Calculated properties

We ran DD-r2SCANH on Sb substituting for Se in CdZnSe2 (space group I-42d) (1 in 16) (remark: doubtful) and found that its theoretical widest DOS gap near the Fermi level EF is 0.862 eV and its total spin magnetic moment of the cell is 1 Bohr magnetons. Measurements on undoped CdZnSe2 (alloy, F-43m) find a band gap of 2.1 eV (experimental value quoted from Adachi's 2009 compilation).
When a neutral Cd vacancy (next to 1 S and 3 Te) in Cd2Zn4STe5 (space group P1) (24-atom cell) is calculated with rVV10, the theoretical widest DOS gap near the Fermi level EF is 0.855 eV and the theoretical HOMO-LUMO gap is 0.000 eV.
We ran HSE06 on Sc4In2AlN7 (space group Cm) and found that its theoretical widest DOS gap near the Fermi level EF is 2.300 eV and its theoretical HOMO-LUMO gap is 2.300 eV.
We ran DD-RSH-CAM on a P_{Mg} center in lithium niobate-type MgTiO3 (1 in 8) (remark: doubtful) and found that its theoretical widest DOS gap near the Fermi level EF is 2.553 eV. When undoped MgTiO3 (R-3) is measured, the band gap is 3.7 eV (298 K).
We ran HSE06 on Ga6NP5 (space group C222) and found that its theoretical widest DOS gap near the Fermi level EF is 1.653 eV and its theoretical HOMO-LUMO gap is 1.653 eV.
We ran DD-RSH-CAM on a Re_{In} center in orthorhombic LaInO3 (12.5% Re) and found that its theoretical widest DOS gap near the Fermi level EF is 2.148 eV, its theoretical HOMO-LUMO gap is 2.002 eV, its total spin magnetic moment of the cell is 2 Bohr magnetons and its maximum local spin moment is 1.277 Bohr magnetons.
We ran MN15 on SiC (space group P3m1) and found that its theoretical widest DOS gap near the Fermi level EF is 4.181 eV and its theoretical HOMO-LUMO gap is 4.181 eV. In experiments on SiC (4H, P63mc), the band gap is 3.26 eV (indirect).
We ran B1WC on a neutral I-on-Br antisite in Rb2PdI2Br4 (space group I4/mmm) (36-atom cell) and found that its theoretical widest DOS gap near the Fermi level EF is 1.257 eV and its theoretical HOMO-LUMO gap is 1.257 eV.
When In3Al3P5As (space group P1) is calculated with RS-DDH, the theoretical widest DOS gap near the Fermi level EF is 2.206 eV and the theoretical HOMO-LUMO gap is 2.206 eV.
We ran r2SCAN on a V_{Se}^0 center (site 1 of 4) in Cd3SSe2 (space group P3m1) (36-atom cell) and found that its theoretical widest DOS gap near the Fermi level EF is 1.347 eV and its theoretical HOMO-LUMO gap is 1.347 eV.
When a Fe_{Si} center in chalcopyrite MgSiP2 (space group I-42d) (1 in 10) is calculated with HSE06, the theoretical widest DOS gap near the Fermi level EF is 1.555 eV and the theoretical HOMO-LUMO gap is 1.555 eV. Measurements on undoped MgSiP2 (chalcopyrite, I-42d) find a band gap of 2.34 eV (UV-vis-NIR transmittance).
When TlP5 (space group Pmc21) is calculated with HSE06, the theoretical widest DOS gap near the Fermi level EF is 1.854 eV and the theoretical HOMO-LUMO gap is 1.854 eV.
When a V_{Br}^0 center in Cs2PtCl2Br2 (space group Pmm2) (28-atom cell) is calculated with HSE06, the theoretical widest DOS gap near the Fermi level EF is 2.394 eV, the theoretical HOMO-LUMO gap is 2.394 eV, the total spin magnetic moment of the cell is 1 Bohr magnetons and the maximum local spin moment is 0.587 Bohr magnetons.
We ran optB88-vdW on Sn3O4 (space group P21/c) and found that its theoretical widest DOS gap near the Fermi level EF is 1.917 eV and its theoretical HOMO-LUMO gap is 1.917 eV. As measured, Sn3O4 (P21/c) has a band gap of 2.61 eV (nanostructure, diffuse reflectance).
We ran HSE06 on a P_{Se} center in BiSeO (space group I4/mmm) (1 in 10) and found that its theoretical widest DOS gap near the Fermi level EF is 0.540 eV, its theoretical HOMO-LUMO gap is 0.000 eV, its total spin magnetic moment of the cell is 1 Bohr magnetons and its maximum local spin moment is 0.199 Bohr magnetons.
We ran r2SCAN on In substituting for W in tetragonal WO3 (space group P4/ncc) (1 in 8) (remark: doubtful) and found that its theoretical widest DOS gap near the Fermi level EF is 0.575 eV. As measured, undoped WO3 (monoclinic) has a band gap of 2.6 eV (approximate value).
We ran PBE0 on a neutral As-on-Sb antisite (next to 4 In) in In5Al2As4Sb3 (space group Cm) (28-atom cell) and found that its theoretical widest DOS gap near the Fermi level EF is 1.031 eV and its theoretical HOMO-LUMO gap is 1.031 eV.
When In2PAs (space group R3m) is calculated with HSE06, the theoretical widest DOS gap near the Fermi level EF is 0.759 eV and the theoretical HOMO-LUMO gap is 0.759 eV.
We ran r2SCAN on AgTl2AsSe4 (space group P1) and found that its theoretical widest DOS gap near the Fermi level EF is 1.147 eV and its theoretical HOMO-LUMO gap is 1.147 eV.
We ran HSE03 on Sc2TaNbO8 (space group P2) and found that its theoretical widest DOS gap near the Fermi level EF is 5.020 eV and its theoretical HOMO-LUMO gap is 5.020 eV.
When Cd substituting for Lu in M'-LuTaO4 (space group P2/c) (1 in 4) is calculated with SCAN0, the theoretical widest DOS gap near the Fermi level EF is 5.226 eV, the total spin magnetic moment of the cell is 1 Bohr magnetons and the maximum local spin moment is 0.197 Bohr magnetons.
When CsBeBr3 (space group C2/m) is calculated with HISS, the theoretical widest DOS gap near the Fermi level EF is 6.565 eV and the theoretical HOMO-LUMO gap is 6.565 eV.
When a V_{Se}^0 center (next to 2 Ti and 1 Zr) in Zr2TiSn2Se10 (space group C2/m) (30-atom cell) is calculated with SCAN+rVV10, the theoretical widest DOS gap near the Fermi level EF is 0.733 eV and the theoretical HOMO-LUMO gap is 0.027 eV.
We ran r2SCAN on Sc5Ga3N8 (space group P2/m) and found that its theoretical widest DOS gap near the Fermi level EF is 1.435 eV and its theoretical HOMO-LUMO gap is 1.435 eV.
When Pt substituting for Ta in Ca2Ta2O7 (space group Fd-3m) (1 in 8) is calculated with PBEsol0, the theoretical widest DOS gap near the Fermi level EF is 3.006 eV, the total spin magnetic moment of the cell is 1 Bohr magnetons and the maximum local spin moment is 0.201 Bohr magnetons.
We ran AM05 on Hg2Zn5Se2Te5 (space group P1) and found that its theoretical widest DOS gap near the Fermi level EF is 0.242 eV and its theoretical HOMO-LUMO gap is 0.242 eV.
When an In_{Cd} center (site 1 of 2) in MgCd2Sn3O6 (space group P1) (1 in 4) is calculated with HSE06+D3(BJ), the theoretical widest DOS gap near the Fermi level EF is 2.086 eV and the theoretical HOMO-LUMO gap is 0.000 eV.
When Mn substituting for V in VOF2 (space group Pnn2) (1 in 8) is calculated with HSEsol (remark: doubtful), the theoretical widest DOS gap near the Fermi level EF is 0.644 eV.
We ran SG4 on a V_{Na}^0 center in NaAuPbTe2 (space group P-1) (30-atom cell) and found that its theoretical widest DOS gap near the Fermi level EF is 0.947 eV and its theoretical HOMO-LUMO gap is 0.000 eV.
We ran PBEsol on Cd5Zn3S7Se (space group P3m1) and found that its theoretical widest DOS gap near the Fermi level EF is 0.666 eV and its theoretical HOMO-LUMO gap is 0.666 eV.
We ran HSE06 on an Al_{C} center in CdCN2 (space group R-3m) (1 in 16) and found that its theoretical widest DOS gap near the Fermi level EF is 3.024 eV and its theoretical HOMO-LUMO gap is 0.000 eV.
When Br substituting for N in Ge2N2O (space group Cmc21) (1 in 16) is calculated with LDA, the theoretical widest DOS gap near the Fermi level EF is 1.174 eV and the theoretical HOMO-LUMO gap is 1.174 eV.